With PBEsol, we obtain for willemite-II Si₃N₄ (under 6 GPa pressure) (remark: without LO-TO splitting) a top optical phonon of 947 cm-1. Measurements on Si3N4 (beta, P63/m) at ambient pressure find a highest zone-centre phonon of 1045 cm⁻¹ (ceramic, 300 K, micro-Raman).
With PBE+D3(BJ), we obtain for SnPtS₂Se₂ [No. 156] a volume of 22 Å³/atom.